GeSi5C2 in P3m1 by PBEsol → average DOS within approximately ±0.2 eV of the Fermi level 0.264 states/eV per atom
M-type GdTaO4 in C2/c by PBEsol → lattice parameter along the a axis 6.993 Å, length of lattice vector b 11.01 Å, c-axis length 5.063 Å, angle β between the conventional lattice vectors a and c 130.1 deg; vs experiment: b = 11.07 Å (on the paper's own axes)
RbAgBr3 in I4/m, neutral Br vacancy (4-fold site), 30-atom cell by LDA → average DOS within approximately ±0.4 eV of the Fermi level 0.322 states/eV per atom
CdZn5S4Se2 in Pm, neutral Zn vacancy (site 3 of 5), 24-atom cell by HSE06 (remark: doubtful: the run may have ended in a false, metastable or unconverged electronic or spin state) → theoretical largest Eg near the Fermi energy 2.676 eV, theoretical HOMO-LUMO energy gap ΔEHL 0.000 eV